First-principles data

## alpha-manganese arsenide
r2SCAN results
cell volume per atom: 17.4 Å^3/atom
lab value: MnAs (Pnma): volume = 16.73 Å³/atom (diffraction)

## cubic Ba2 O6 Te1 Zn1 (space group Fm3̄m, #225)
r²SCAN0 results
cell volume per atom: 13.3 Å^3/atom

## cubic Bi1 Li2 Ni3 O8 (space group P4₃32, #212)
r²SCAN+U results
cell volume per atom: 10.5 Å^3/atom

## Hf4AlP (space group P4/mcc)
r2SCAN results
cell volume per atom: 18.8 Å^3/atom

## orthorhombic K₂Se₅ (potassium pentaselenide) (space group P2₁2₁2₁, #19)
r²SCAN+rVV10 results
cell volume per atom: 29.0 Å^3/atom

## orthorhombic ordered ZnGe₀.₅Si₀.₅N₂ (space group Pmn2₁, #31)
r2SCAN results
cell volume per atom: 10.8 Å^3/atom

## ilmenite-type CuVO3 (space group R-3)
r²SCAN+U results
cell volume per atom: 10.1 Å^3/atom

## rhombohedral Hf3 N4 Nb1 (space group R3̄m, #166)
r2SCAN results
cell volume per atom: 11.4 Å^3/atom

## triclinic CuV₂O₆ (copper metavanadate) (space group P1̄, #2)
r²SCAN+U results
cell volume per atom: 12.3 Å^3/atom

## monoclinic O8 Pb2 Ti3 (space group C2/m, #12)
r2SCAN results
cell volume per atom: 13.9 Å^3/atom

## orthorhombic P6 Pd5 Pt1 Sr4 (space group Immm, #71)
r2SCAN results
cell volume per atom: 19.1 Å^3/atom

## cubic Mg2 Pd1 (space group Fd3̄m, #227)
r2SCAN results
cell volume per atom: 18.1 Å^3/atom

## chalcopyrite copper aluminum ditelluride
HSE06+D3 results
cell volume per atom: 26.3 Å^3/atom

## cubic La3 Mg1 O1 (space group Pm3̄m, #221)
r²SCAN+rVV10 results
cell volume per atom: 26.6 Å^3/atom

## trigonal S1 Sb2 Sn2 Te4 (space group P3̄m1, #164)
HSE06+D3 results
cell volume per atom: 28.9 Å^3/atom

## cubic C1 Mg1 Sc3 (space group Pm3̄m, #221)
r2SCAN results
cell volume per atom: 19.6 Å^3/atom